Within r2SCAN, a (110)-oriented cubic intermetallic NiCu2Al surface (space group F-43m) (10.1-Å-thick slab) is found to have a calculated band gap of 0.00 eV. Within HSE06@PBE, the (11-20) surface of CuPt-ordered GaAlAs2 (space group R3m) (10.0 Å film) is found to have a calculated band gap of 1.35 eV. a (001)-oriented tetragonal intermetallic FeCo2 surface (space group I4/mmm) (10.6-Å-thick slab) was studied in LDA, where its calculated band gap equals 0.00 eV. A (10-10) surface slab of Ru (~7 Å thick, outermost Ru replaced by Ir) was studied in PBEsol, where its calculated band gap equals 0.00 eV. Measurements on bulk InSe (R3m) find a band gap of 1.35 eV (at an unstated temperature, from exciton peaks in transmission). Within HSE06@PBE, a (001)-oriented orthorhombic indium selenide InSe surface (space group Pnnm) (10.3-Å-thick slab) (remark: doubtful) is found to have a calculated band gap of 1.18 eV. rhombohedral yttrium scandium aluminum oxide YScAl2O6 (space group R32) was studied in PBEsol, where its calculated band gap equals 4.02 eV. Within r2SCAN, a (110)-oriented orthorhombic TiSiGe surface (space group F222) (6.3-Å-thick slab) is found to have a calculated band gap of 0.00 eV. monoclinic Mg4I5Br3 (space group Cm) was studied in HSE06@PBE, where its calculated band gap equals 4.63 eV. When SnSe2 (P-3m1) is measured, the band gap is 1.0 eV. CdI2-type SnSe2 was studied in PBE+D3(BJ), where its calculated band gap equals 0.33 eV. In the lab, bulk InGaO3 (β-Ga2O3 type, C2/m) shows a band gap of 3.3 eV (approximate). The (10-11) surface of InGaO3 (space group R-3) (8.6 Å film) was studied in HSE06@PBE, where its calculated band gap equals 2.78 eV. monoclinic Mg5Se2Te3 (space group C2/m) was studied in PBEsol, where its calculated band gap equals 0.78 eV. Within r2SCAN, a (11-20)-oriented hexagonal Tl2VCS surface (space group P-6m2) (3.5-Å-thick slab) is found to have a calculated band gap of 0.68 eV. a (001)-oriented tetragonal lithium titanium oxide LiTiO2 surface (space group I4_1/amd) (6.3-Å-thick slab) was studied in r2SCAN, where its calculated band gap equals 0.00 eV. The (001) surface of Ta2WSi6 (space group C222) (13.0 Å film) was studied in PBEsol, where its calculated band gap equals 0.00 eV. a (11-20)-oriented trigonal magnesium zinc selenide MgZnSe2 surface (space group P3m1) (8.3-Å-thick slab) was studied in PBE0@PBE, where its calculated band gap equals 3.99 eV. Experimentally, Cs2O (R-3m) has a band gap of 2.0 eV (approximate). Within PBEsol, Cs2O (space group Pnnm) is found to have a calculated band gap of 0.97 eV. Within HSE06@PBE, tetragonal BNbO4 (space group I4_1/amd) is found to have a calculated band gap of 4.86 eV. Within PBEsol, a two-dimensional crystal of W3Te2Se4 is found to have a calculated band gap of 1.43 eV. Experiment gives bulk TiO2 (rutile, P42/mnm) a band gap of 3.0 eV (direct). Within PBE, the (100) surface plane of rutile (TiO2) (9.3-Å-thick slab) is found to have a calculated band gap of 2.44 eV. zinc-blende SnC (space group F-43m) was studied in GW (G0W0@PBE), where its calculated band gap equals 1.19 eV. Within HSEsol, orthorhombic In2TeSe (space group Pmn2_1) is found to have a calculated band gap of 0.91 eV. Hf2TiZrO8 (space group Amm2) was studied in AM05, where its calculated band gap equals 2.78 eV. Experimentally, bulk CsI (Pm-3m) has a band gap of 6.2 eV. The (110) surface of CsCl-type CsI (space group Pm-3m) (6.4 Å film) was studied in LDA, where its calculated band gap equals 3.42 eV. In the lab, bulk ZrN (phase not stated) shows a band gap of 0 eV (metallic, no gap). Within LDA, the (10-10) surface of ZrN (space group P63/mmc) (5.5 Å film) is found to have a calculated band gap of 0.00 eV.